DFT results

Formula	Symmetry	System	Theory	Volume [Å³/atom]	observed
HfZrCSe	R3m	+1.2% biaxial strain in the (0001) plane	WC	16.4	-
ScInGaAlO$_{6}$	R3	biaxial ε$_{∥}$ = -3%, (0001) plane	PBEsol	10.2	-
tetragonal PbTiO3	P4mm	-	rev-vdW-DF2	12.8	volume 12.67 Å³/atom (158 K, diffraction)
PdIn	Pm-3m	-	rSCAN	17.5	-
PtCoSi	F-43m	-	SevenNet-l3i5 (machine-learned potential)	14.0	-
rock-salt LiF	-	-	PET-OMAD-S (machine-learned potential)	8.0	volume 8.17 Å³/atom (diffraction)
GaAl$_{2}$N$_{3}$	Cm	-	PET-MAD-S 1.6 (machine-learned potential)	10.7	-
PtPdNi$_{2}$Si$_{4}$	Pm	+1.5% uniaxial strain parallel to [010]	PET-OMat-S (machine-learned potential)	13.7	-
MgLu$_{2}$Ga	Fm-3m	-	vdW-DF-cx	21.9	-
Cs$_{2}$VPbI$_{6}$	Fm-3m	-	PBEsol	41.6	-
ZB InP	-	biaxial ε$_{∥}$ = -2%, (001) plane	GFN1-xTB (tight binding)	26.2	unstrained InP (F-43m): volume 25.41 Å³/atom (diffraction)
InAlP$_{2}$	P-4m2	+0.5% uniaxial strain parallel to [110]	MS2	22.9	-